Experiment gives ZnO (P63mc) a highest zone-centre phonon of 552 cm⁻¹ (the silent B1 mode, at 10 K, by inelastic neutron scattering, on a single crystal). Within DFT (PBEsol), ZnO (F-43m) (remark: without LO-TO splitting) is found to have a highest Γ-point phonon frequency of 384 cm^-1.